Calculated properties

formula & symmetry & case & theory & result & experimental value \\
\hline
epsilon-Cu3Sn & Pmmn & - & r²SCAN & atomic volume 14 Å3/atom & volume = 14.05 Å³/atom (diffraction) \\
antiperovskite AlCLu$_3$ & - & - & vdW-DF-C09 & near-Fermi-level density of states (DOS, window half-width ≈ 0.4 eV) 0.417 states/eV per atom & - \\
Ca2MoWO8 & P2/c & 2 + 2 superlattice & r²SCAN & atomic volume 13 Å3/atom & - \\
cubic AsBa$_2$Cu & Fm$\bar{3}$m & - & mTASK & effective mass of electrons 0.20 m_0 & - \\